Relaxed structures from a DFT study of Ca on Nb's site in LiNbO3 (R3c)

They can include metastable forms and reference structures, such as a clean host or a free molecule. Learned potentials proposed many of the starting structures, and made any amorphous part.

A periodic cell (CaLi16Nb15O48, charge -2, atomic moments summing to 0.8 μB), relaxed in DD-RSH-CAM with forces of up to 0.21 eV/Å left:
80
Lattice="-5.1376 -8.8986 0 -10.2753 0 0 -5.1376 -2.9662 -9.2559" pbc="T T T"
Li -17.968 -7.4 -9.252
Li -10.273 -11.827 -9.211
Nb -12.886 -10.4 -8.574
Nb -17.95 -10.349 -8.573
Nb -15.394 -5.963 -8.54
Nb -10.275 -5.918 -8.544
O -9.333 -10.438 -7.814
O -14.612 -4.502 -7.799
O -6.831 -2.875 -7.814
O -14.534 -10.583 -7.677
O -12.196 -8.867 -7.675
O -17.298 -8.833 -7.664
O -14.413 -7.316 -7.661
O -9.257 -7.257 -7.676
O -9.611 -4.408 -7.66
O -11.829 -2.81 -7.67
O -11.907 -6.157 -7.64
O -6.777 -6.147 -7.631
Li -15.431 -8.925 -6.969
Li -10.276 -8.893 -7.02
Li -12.834 -4.404 -6.924
Li -7.642 -4.45 -6.928
Ca -5.106 -3.001 -6.334
Nb -12.851 -7.439 -6.242
Nb -7.745 -7.42 -6.222
Nb -10.28 -2.983 -6.226
O -8.733 -8.796 -5.37
O -11.195 -7.698 -5.364
O -11.19 -4.351 -5.353
O -16.064 -10.346 -5.334
O -11.196 -10.163 -5.272
O -13.871 -8.754 -5.341
O -16.363 -7.637 -5.316
O -8.451 -5.966 -5.312
O -13.486 -5.939 -5.336
O -6.299 -4.52 -5.295
O -13.482 -3.215 -5.29
O -8.638 -3.152 -5.335
Li -12.836 -1.504 -4.683
Li -5.17 -5.944 -4.642
Li -7.863 -1.485 -4.579
Li -10.263 -5.853 -4.54
Nb -12.88 -4.367 -3.958
Nb -7.596 -4.444 -3.962
Nb -15.431 -8.887 -3.926
Nb -10.267 -8.86 -3.857
O -11.781 -5.797 -3.091
O -9.364 -4.673 -3.052
O -7.022 -2.881 -3.054
O -4.168 -1.377 -3.089
O -6.795 -9.118 -3.033
O -14.772 -7.374 -3.033
O -9.569 -7.363 -3.031
O -6.725 -5.79 -2.95
O -4.238 -4.654 -3.044
O -12.152 -2.935 -2.95
O -9.264 -1.317 -3.043
O -11.897 -9.051 -2.942
Li -10.224 -3.007 -2.369
Li -7.724 -7.367 -2.261
Li -12.784 -7.336 -2.322
Li -5.138 -2.972 -2.295
Nb -10.294 -5.85 -1.678
Nb -5.13 -5.931 -1.6
Nb -7.72 -1.485 -1.599
Nb -2.547 -1.493 -1.604
O -8.405 -8.84 -0.8
O -11.283 -7.232 -0.772
O -13.723 -6.101 -0.781
O -8.64 -6.143 -0.756
O -8.707 -2.863 -0.786
O -13.496 -8.87 -0.722
O -6.125 -7.261 -0.731
O -10.944 -4.373 -0.732
O -5.776 -4.399 -0.707
O -3.584 -2.801 -0.719
O -11.216 -1.667 -0.691
O -6.068 -1.699 -0.693
Li -7.704 -4.523 -0.052
Li -10.309 -8.848 -0.031

A periodic cell (CaLi16Nb15O48, charge -3), relaxed in DD-RSH-CAM with forces of up to 0.18 eV/Å left:
80
Lattice="-5.1376 -8.8986 0 -10.2753 0 0 -5.1376 -2.9662 -9.2559" pbc="T T T"
Li -5.139 -2.964 -9.162
Nb -17.958 -10.354 -8.565
Nb -12.877 -10.372 -8.565
Nb -15.399 -5.965 -8.564
Nb -10.273 -5.93 -8.523
O -9.33 -10.446 -7.796
O -14.655 -4.496 -7.793
O -6.838 -2.855 -7.796
O -14.53 -10.567 -7.672
O -17.295 -8.832 -7.669
O -12.207 -8.834 -7.668
O -14.417 -7.304 -7.667
O -6.797 -6.159 -7.674
O -11.931 -6.115 -7.655
O -11.823 -2.806 -7.666
O -9.297 -7.276 -7.648
O -9.6 -4.412 -7.649
Li -15.412 -8.904 -6.96
Li -10.316 -8.96 -6.92
Li -7.63 -4.462 -6.927
Li -12.87 -4.389 -6.919
Ca -5.136 -2.965 -6.274
Nb -12.832 -7.395 -6.219
Nb -7.73 -7.411 -6.219
Nb -10.269 -2.986 -6.218
O -16.051 -10.337 -5.329
O -11.052 -10.065 -5.29
O -8.679 -8.772 -5.344
O -13.85 -8.732 -5.328
O -16.346 -7.626 -5.319
O -11.213 -7.507 -5.326
O -8.445 -5.951 -5.335
O -13.535 -5.895 -5.348
O -6.31 -4.536 -5.293
O -11.175 -4.34 -5.336
O -13.467 -3.19 -5.287
O -8.62 -3.126 -5.335
Li -12.843 -10.353 -4.642
Li -10.273 -5.933 -4.559
Li -5.161 -5.941 -4.639
Li -12.823 -1.492 -4.641
Nb -10.329 -8.984 -3.952
Nb -12.89 -4.357 -3.953
Nb -7.605 -4.448 -3.955
Nb -15.412 -8.896 -3.921
O -9.63 -7.357 -3.077
O -11.831 -5.779 -3.075
O -9.365 -4.67 -3.081
O -6.789 -9.108 -3.032
O -14.763 -7.37 -3.028
O -4.254 -4.633 -3.034
O -7.019 -2.902 -3.025
O -4.143 -1.372 -3.03
O -9.278 -1.326 -3.025
O -11.942 -9.07 -2.944
O -6.728 -5.802 -2.943
O -12.157 -2.927 -2.942
Li -12.801 -7.358 -2.32
Li -7.778 -7.405 -2.323
Li -10.243 -3.037 -2.321
Li -5.135 -2.969 -2.288
Nb -10.278 -5.934 -1.738
Nb -5.143 -5.934 -1.598
Nb -7.708 -1.476 -1.596
Nb -2.566 -1.481 -1.597
O -8.406 -8.839 -0.777
O -11.292 -7.249 -0.773
O -8.631 -6.156 -0.77
O -13.73 -6.101 -0.773
O -10.904 -4.396 -0.774
O -8.698 -2.86 -0.779
O -13.507 -8.873 -0.704
O -6.116 -7.26 -0.709
O -5.783 -4.399 -0.697
O -3.577 -2.808 -0.697
O -11.212 -1.665 -0.699
O -6.062 -1.689 -0.688
Li -10.303 -8.85 -0.024
Li -7.73 -4.495 -0.029
Li -12.789 -4.447 -0.027

A periodic cell (CaLi16Nb15O48, charge -2, atomic moments summing to 0.8 μB), relaxed in DD-RSH-CAM with forces of up to 0.16 eV/Å left:
80
Lattice="-5.1376 -8.8986 0 -10.2753 0 0 -5.1376 -2.9662 -9.2559" pbc="T T T"
Li -10.267 -11.836 -9.194
Nb -17.944 -10.353 -8.575
Nb -12.882 -10.394 -8.569
Nb -15.397 -5.955 -8.541
Nb -10.274 -5.917 -8.534
O -9.331 -10.448 -7.813
O -14.623 -4.491 -7.788
O -6.828 -2.871 -7.804
O -14.53 -10.577 -7.67
O -12.191 -8.862 -7.663
O -17.298 -8.833 -7.66
O -14.408 -7.309 -7.656
O -9.27 -7.268 -7.667
O -9.602 -4.41 -7.653
O -11.821 -2.811 -7.673
O -6.782 -6.151 -7.639
O -11.911 -6.149 -7.635
Li -15.424 -8.92 -6.961
Li -10.255 -8.905 -7.044
Li -7.644 -4.454 -6.924
Li -12.836 -4.404 -6.92
Ca -5.111 -2.988 -6.322
Nb -12.856 -7.435 -6.236
Nb -7.74 -7.421 -6.216
Nb -10.28 -2.984 -6.222
O -8.729 -8.794 -5.364
O -16.061 -10.343 -5.327
O -11.195 -10.105 -5.302
O -13.873 -8.75 -5.336
O -11.198 -7.67 -5.335
O -16.359 -7.633 -5.315
O -8.449 -5.965 -5.316
O -13.494 -5.932 -5.337
O -6.296 -4.52 -5.297
O -11.184 -4.352 -5.347
O -13.477 -3.208 -5.29
O -8.631 -3.147 -5.336
Li -12.834 -1.5 -4.668
Li -10.285 -5.91 -4.57
Li -5.155 -5.941 -4.638
Li -7.848 -1.486 -4.591
Nb -12.875 -4.365 -3.953
Nb -7.597 -4.447 -3.961
Nb -15.433 -8.886 -3.916
Nb -10.265 -8.86 -3.856
O -11.786 -5.797 -3.088
O -9.363 -4.668 -3.052
O -7.022 -2.875 -3.055
O -4.171 -1.381 -3.085
O -6.805 -9.114 -3.035
O -14.768 -7.369 -3.033
O -9.561 -7.36 -3.037
O -4.238 -4.65 -3.041
O -9.266 -1.315 -3.033
O -11.896 -9.047 -2.937
O -6.724 -5.79 -2.944
O -12.153 -2.928 -2.941
Li -7.719 -7.379 -2.268
Li -12.794 -7.343 -2.321
Li -10.231 -3.005 -2.345
Li -5.138 -2.977 -2.295
Nb -10.285 -5.856 -1.684
Nb -5.134 -5.929 -1.598
Nb -7.712 -1.484 -1.594
Nb -2.549 -1.487 -1.597
O -8.408 -8.836 -0.797
O -11.28 -7.234 -0.774
O -13.721 -6.1 -0.777
O -8.705 -2.86 -0.777
O -13.493 -8.867 -0.719
O -6.128 -7.256 -0.724
O -8.638 -6.136 -0.747
O -10.943 -4.366 -0.738
O -5.775 -4.394 -0.704
O -3.581 -2.801 -0.713
O -11.212 -1.662 -0.685
O -6.063 -1.697 -0.689
Li -10.302 -8.848 -0.028
Li -7.706 -4.498 -0.033
Li -12.826 -4.436 -0.001

A periodic cell (CaLi16Nb15O48, charge -1), relaxed in DD-RSH-CAM with forces of up to 0.11 eV/Å left:
80
Lattice="-5.1376 -8.8986 0 -10.2753 0 0 -5.1376 -2.9662 -9.2559" pbc="T T T"
Li -17.967 -7.414 -9.251
Li -12.826 -7.39 -9.241
Nb -17.745 -10.317 -8.653
Nb -15.444 -5.987 -8.584
Nb -12.841 -10.363 -8.511
Nb -10.255 -5.943 -8.524
O -14.756 -4.485 -7.84
O -6.81 -2.878 -7.799
O -11.629 -2.829 -7.803
O -17.248 -8.816 -7.674
O -14.419 -7.287 -7.667
O -9.299 -7.311 -7.651
O -6.842 -6.153 -7.688
O -11.943 -6.108 -7.692
O -14.459 -10.545 -7.606
O -12.171 -8.819 -7.609
O -9.584 -4.446 -7.625
O -19.128 -10.742 -7.215
Li -12.909 -4.298 -7.099
Li -15.379 -8.869 -6.91
Li -7.709 -4.492 -6.947
Li -10.306 -8.881 -6.769
Nb -7.734 -7.383 -6.209
Nb -12.844 -7.346 -6.249
Nb -10.295 -2.966 -6.229
Ca -5.3 -3.05 -6.201
O -13.459 -2.547 -6.059
O -13.542 -5.724 -5.415
O -15.995 -10.301 -5.343
O -11.084 -10.046 -5.289
O -8.736 -8.685 -5.315
O -13.857 -8.637 -5.314
O -16.361 -7.619 -5.309
O -11.255 -7.452 -5.296
O -8.475 -5.933 -5.327
O -11.335 -4.26 -5.319
O -8.644 -3.18 -5.336
O -6.32 -4.642 -5.229
Li -7.672 -10.266 -4.705
Li -12.89 -10.335 -4.626
Li -15.41 -5.984 -4.623
Li -10.219 -5.948 -4.598
Nb -10.375 -8.973 -3.941
Nb -15.42 -8.888 -3.912
Nb -12.809 -4.583 -3.87
Nb -7.626 -4.465 -3.943
O -6.812 -9.111 -3.062
O -9.448 -4.682 -3.079
O -4.25 -4.638 -3.085
O -12.291 -2.921 -3.147
O -14.77 -7.339 -3.022
O -9.671 -7.327 -3.037
O -7.053 -2.914 -3.039
O -4.185 -1.361 -3.039
O -9.284 -1.305 -3.019
O -11.973 -9.069 -2.921
O -11.939 -5.862 -2.947
O -6.783 -5.813 -2.862
Li -7.774 -7.479 -2.361
Li -12.884 -7.48 -2.287
Li -10.306 -2.983 -2.349
Li -5.155 -2.991 -2.284
Nb -10.125 -5.902 -1.688
Nb -5.188 -5.964 -1.585
Nb -7.72 -1.494 -1.571
Nb -2.621 -1.489 -1.643
O -8.371 -8.838 -0.778
O -10.956 -4.446 -0.779
O -8.721 -2.877 -0.784
O -11.232 -1.759 -0.816
O -11.192 -7.284 -0.73
O -8.562 -6.118 -0.703
O -5.763 -4.418 -0.7
O -3.593 -2.824 -0.722
O -6.06 -1.727 -0.707
O -13.505 -8.882 -0.645
O -6.073 -7.295 -0.648
O -13.778 -6.204 -0.638
Li -10.335 -0.169 -0.004
Li -5.115 -0.035 -0.038

A periodic cell (CaLi16Nb15O48, charge -1, atomic moments summing to 1.6 μB), relaxed in HSE06 with forces of up to 0.13 eV/Å left:
80
Lattice="-5.1376 -8.8986 0 -10.2753 0 0 -5.1376 -2.9662 -9.2559" pbc="T T T"
Li -12.837 -7.429 -9.251
Li -15.42 -2.999 -9.252
Li -10.304 -2.98 -9.248
Nb -15.379 -5.96 -8.572
Nb -10.268 -5.951 -8.561
Nb -17.999 -10.352 -8.534
Nb -12.87 -10.381 -8.543
O -9.386 -10.395 -7.791
O -14.622 -4.477 -7.81
O -6.878 -2.914 -7.792
O -14.554 -10.57 -7.666
O -17.29 -8.812 -7.663
O -14.411 -7.309 -7.665
O -11.946 -6.165 -7.708
O -6.789 -6.103 -7.677
O -9.671 -4.386 -7.669
O -12.185 -8.862 -7.637
O -9.275 -7.252 -7.642
O -11.911 -2.819 -7.605
Li -15.396 -8.891 -6.97
Li -12.82 -4.526 -7.047
Li -7.79 -4.476 -7.031
Li -10.307 -8.901 -6.911
Ca -5.165 -2.953 -6.349
Nb -12.827 -7.395 -6.226
Nb -7.666 -7.406 -6.248
Nb -10.277 -2.949 -6.233
O -13.501 -5.83 -5.396
O -8.321 -5.825 -5.375
O -8.621 -3.165 -5.358
O -16.055 -10.31 -5.337
O -11.036 -10.08 -5.293
O -13.835 -8.734 -5.327
O -8.675 -8.685 -5.324
O -16.306 -7.614 -5.336
O -11.19 -7.488 -5.333
O -11.293 -4.291 -5.334
O -6.179 -4.623 -5.241
O -13.48 -2.988 -5.237
Li -12.827 -10.37 -4.647
Li -7.642 -10.231 -4.57
Li -15.312 -6.026 -4.594
Li -10.242 -5.99 -4.565
Nb -10.335 -8.976 -3.957
Nb -15.387 -8.909 -3.921
Nb -12.801 -4.465 -3.868
Nb -7.753 -4.473 -3.849
O -6.792 -9.122 -3.057
O -14.769 -7.338 -3.051
O -9.632 -7.303 -3.07
O -9.441 -4.629 -3.056
O -4.269 -4.613 -3.129
O -7.012 -2.917 -3.087
O -4.116 -1.374 -3.062
O -11.885 -5.847 -3.012
O -9.269 -1.339 -3.034
O -11.947 -9.059 -2.946
O -6.801 -5.803 -2.913
O -12.146 -2.985 -2.919
Li -7.779 -7.452 -2.343
Li -12.854 -7.426 -2.271
Li -5.127 -2.976 -2.316
Li -10.287 -3.012 -2.229
Nb -10.268 -6.011 -1.621
Nb -5.148 -5.954 -1.603
Nb -7.708 -1.469 -1.601
Nb -2.569 -1.472 -1.599
O -8.409 -8.825 -0.784
O -13.726 -6.102 -0.786
O -10.921 -4.426 -0.756
O -8.694 -2.873 -0.797
O -13.517 -8.859 -0.709
O -11.272 -7.308 -0.703
O -6.112 -7.274 -0.7
O -8.61 -6.127 -0.723
O -5.778 -4.392 -0.735
O -3.574 -2.816 -0.707
O -11.19 -1.67 -0.735
O -6.052 -1.685 -0.717
Li -12.781 -4.423 -0.039

A periodic cell (CaLi16Nb15O48, charge +2, atomic moments summing to 0.9 μB), relaxed in r2SCAN with forces of up to 0.16 eV/Å left:
80
Lattice="-5.1376 -8.8986 0 -10.2753 0 0 -5.1376 -2.9662 -9.2559" pbc="T T T"
Li -15.43 -11.834 -9.225
Li -12.796 -7.411 -9.243
Nb -18.071 -10.469 -8.583
Nb -12.91 -10.361 -8.555
Nb -15.331 -5.95 -8.616
Nb -10.293 -5.89 -8.561
O -7.003 -2.998 -7.896
O -6.757 -6.195 -7.772
O -14.553 -4.495 -7.807
O -14.601 -10.555 -7.656
O -9.419 -10.402 -7.724
O -17.209 -8.887 -7.685
O -14.377 -7.348 -7.695
O -11.946 -6.173 -7.667
O -9.235 -7.174 -7.588
O -9.683 -4.362 -7.63
O -11.934 -2.839 -7.623
O -12.135 -8.94 -7.548
Li -7.813 -4.583 -7.238
Li -10.256 -8.746 -7.126
Li -12.775 -4.524 -7.003
Li -15.333 -8.926 -6.936
Ca -5.361 -3.089 -6.558
Nb -7.565 -7.596 -6.439
Nb -12.894 -7.404 -6.238
Nb -10.291 -2.906 -6.207
O -7.879 -5.642 -5.535
O -6.614 -4.847 -5.47
O -8.737 -8.735 -5.389
O -16.292 -7.607 -5.354
O -11.17 -7.633 -5.356
O -13.55 -5.845 -5.366
O -16.148 -10.297 -5.324
O -13.854 -8.774 -5.339
O -11.399 -4.264 -5.347
O -8.66 -3.089 -5.274
O -3.616 -2.981 -5.086
Li -10.457 -5.836 -4.562
Li -7.664 -10.235 -4.508
Li -15.419 -5.996 -4.55
O -4.78 -2.613 -4.462
Li -7.92 -1.444 -4.48
Nb -15.422 -8.865 -3.904
Nb -10.189 -8.681 -3.894
Nb -12.807 -4.492 -3.841
Nb -7.767 -4.391 -3.773
O -11.896 -9.112 -3.142
O -9.487 -7.209 -3.065
O -9.501 -4.629 -3.113
O -6.972 -2.834 -3.078
O -6.808 -9.06 -3.02
O -14.758 -7.34 -3.01
O -11.844 -5.899 -3.049
O -4.256 -4.696 -3.049
O -12.226 -2.918 -2.981
O -9.276 -1.335 -3.039
O -4.108 -1.165 -2.98
O -6.786 -5.747 -2.933
Li -5.058 -2.942 -2.424
Li -12.858 -7.438 -2.325
Li -10.326 -2.927 -2.325
Li -7.644 -7.383 -2.232
Nb -5.119 -5.903 -1.562
Nb -7.681 -1.477 -1.635
Nb -2.573 -1.417 -1.558
Nb -10.302 -5.924 -1.542
O -13.539 -8.8 -0.789
O -8.475 -8.76 -0.813
O -10.986 -4.362 -0.798
O -8.653 -2.897 -0.838
O -11.146 -1.651 -0.753
O -11.267 -7.315 -0.741
O -6.159 -7.261 -0.727
O -13.71 -6.053 -0.717
O -8.614 -6.048 -0.702
O -5.807 -4.364 -0.692
O -3.583 -2.79 -0.707
O -6.053 -1.616 -0.694
Li -15.461 -8.876 -0.237
Li -12.827 -4.367 -0.118
